1. cubic Sn3Y (space group Fm-3m, #225): r²SCAN (remark: without LO-TO splitting) top zone-centre optical mode 100 cm⁻¹
2. cubic NbKH3 (space group Pm-3m, #221), (111) plane strained biaxially by +2%, remaining dimensions unchanged: PET-OMAD-S (machine-learned potential) (remark: without LO-TO splitting) top zone-centre optical mode 1255 cm⁻¹
3. β-Si3N4, (0001) in-plane biaxial strain of -2.4%: PBEsol (remark: without LO-TO splitting) top zone-centre optical mode 1077 cm⁻¹ [experiment: unstrained Si3N4 (P63/m): highest zone-centre phonon 1047 cm⁻¹ (Raman)]
4. rhombohedral AlIn2ScO6 (space group R3, #146): SevenNet-l3i5 (machine-learned potential) (remark: without LO-TO splitting) top zone-centre optical mode 620 cm⁻¹
5. cubic PtGe (space group F-43m, #216): r²SCAN (remark: without LO-TO splitting) top zone-centre optical mode 232 cm⁻¹
6. HfSi5C6 (space group P3m1): PBEsol (remark: without LO-TO splitting) top zone-centre optical mode 921 cm⁻¹
7. GaAlAs2 (space group P3m1): PBE (remark: without LO-TO splitting) top zone-centre optical mode 357 cm⁻¹
8. SnSi2 (space group I-4m2), +1.6% biaxial strain in the (110) plane, other dimensions held: r²SCAN (remark: without LO-TO splitting) top zone-centre optical mode 432 cm⁻¹
9. delta1-MoN, -2% strain applied along the [1-100] axis: PBEsol (remark: without LO-TO splitting) top zone-centre optical mode 520 cm⁻¹
10. rhombohedral Ru4GeSi3 (space group R3, #146): PET-MAD-S 1.6+D3(BJ) (machine-learned potential) (remark: without LO-TO splitting) top zone-centre optical mode 408 cm⁻¹
11. hexagonal Mg4As2S (space group P-6m2, #187): PBEsol (remark: without LO-TO splitting) top zone-centre optical mode 437 cm⁻¹
12. rock-salt TiN: GFN1-xTB (tight binding) (remark: without LO-TO splitting) top zone-centre optical mode 286 cm⁻¹
13. Cr3MnS4 (space group P2/m): PET-OMat-S (machine-learned potential) (remark: not the ground state; without LO-TO splitting) top zone-centre optical mode 319 cm⁻¹
14. hexagonal MoWS4 (space group P-6m2, #187), 1 GPa: SevenNet-0+D3(BJ) (machine-learned potential) (remark: without LO-TO splitting) top zone-centre optical mode 429 cm⁻¹
15. orthorhombic GaInS2 (space group I222, #23): PET-MAD-S 1.6 (machine-learned potential) (remark: without LO-TO splitting) top zone-centre optical mode 360 cm⁻¹
16. tetragonal AlGaLa2O6 (space group P4/mmm, #123): PET-OMat-S (machine-learned potential) (remark: without LO-TO splitting) top zone-centre optical mode 665 cm⁻¹
17. hexagonal Ni4SmNaSi2 (space group P-6m2, #187): PET-OMat-S (machine-learned potential) (remark: without LO-TO splitting) top zone-centre optical mode 378 cm⁻¹
18. Ag2Li2Cl3Br (space group Pmm2): MACE-MPA-0 (machine-learned potential) (remark: without LO-TO splitting) top zone-centre optical mode 252 cm⁻¹
19. wurtzite MgTe, (0001) in-plane biaxial strain of -1.2%: PBEsol (remark: without LO-TO splitting) top zone-centre optical mode 268 cm⁻¹
20. CuSbI4 (space group P2/m): MACE-MPA-0+D3(BJ) (machine-learned potential) (remark: without LO-TO splitting) top zone-centre optical mode 169 cm⁻¹
21. tetragonal NbAs (space group I4_1md, #109): optB88-vdW (remark: without LO-TO splitting) top zone-centre optical mode 265 cm⁻¹ [experiment: highest zone-centre phonon 268 cm⁻¹ (at room temperature, by Raman spectroscopy, on a single crystal)]
22. orthorhombic ReMo2TaS8 (space group Pmm2, #25): PET-OMAD-S+D3(BJ) (machine-learned potential) (remark: without LO-TO splitting) top zone-centre optical mode 465 cm⁻¹
23. monoclinic Ge2BiSb3Te8 (space group Cm, #8): PET-OMat-S (machine-learned potential) (remark: without LO-TO splitting) top zone-centre optical mode 155 cm⁻¹
24. rhombohedral ZnSnO2 (space group R3m, #160): PBE (remark: without LO-TO splitting) top zone-centre optical mode 478 cm⁻¹
25. Sr3SiSe (space group P3m1), at 4 GPa: PBE (remark: without LO-TO splitting) top zone-centre optical mode 300 cm⁻¹
26. NbSe2, nanosheet: PBEsol (remark: without LO-TO splitting) top zone-centre optical mode 292 cm⁻¹
27. trigonal Mg6SeTe5 (space group P-3m1, #164): PET-MAD-S 1.6 (machine-learned potential) (remark: without LO-TO splitting) top zone-centre optical mode 289 cm⁻¹
28. B2 RuSc (space group Pm-3m, #221): PBEsol (remark: without LO-TO splitting) top zone-centre optical mode 220 cm⁻¹
29. rhombohedral GaAgO2 (space group R-3m, #166), constrained to the AgInO2 lattice: r²SCAN (remark: without LO-TO splitting) top zone-centre optical mode 530 cm⁻¹ [experiment: unstrained GaAgO2 (3-layer polytype, R-3m): highest zone-centre phonon 674 cm⁻¹ (powder, Raman)]
30. hexagonal WS2 (space group P6_3/mmc, #194), (0001) plane strained biaxially by +2%, remaining dimensions unchanged: PBE+D3(BJ) (remark: without LO-TO splitting) top zone-centre optical mode 427 cm⁻¹ [experiment: WS2 (P63/mmc): highest zone-centre phonon 438 cm⁻¹ (at 300 K, by infrared reflectance, on a pressed pellet)]
31. trigonal Al2LaYO6 (space group P-3m1, #164): SevenNet-0+D3(BJ) (machine-learned potential) (remark: without LO-TO splitting) top zone-centre optical mode 871 cm⁻¹
32. trigonal AlInN2 (space group P3m1, #156): PBE (remark: without LO-TO splitting) top zone-centre optical mode 689 cm⁻¹